How well do first-principles methods describe FeB-type YNi?

Melting point: measured: 1070 °C, or 1343 K (FeB type) | calculated: PBEsol 1348 K
Volume: measured: 20.34 Å³/atom (diffraction) | calculated: HSE06 19.94 Å³/atom; LDA 18.61 Å³/atom; BLYP 20.96 Å³/atom; r2SCAN+D3 19.72 Å³/atom; PET-MAD-S 1.6 (machine-learned potential) 20.04 Å³/atom; r2SCAN 20.09 Å³/atom; PET-OMATPES (a learned potential that was trained on r2SCAN), at its own relaxed structure and not DFT's 20.09 Å³/atom; B3LYP 20.48 Å³/atom; r2SCANh 19.88 Å³/atom; PBEsol 19.34 Å³/atom; PBE0 19.91 Å³/atom; BEEF-vdW 20.46 Å³/atom; PBE 20.26 Å³/atom; HSEsol 19.27 Å³/atom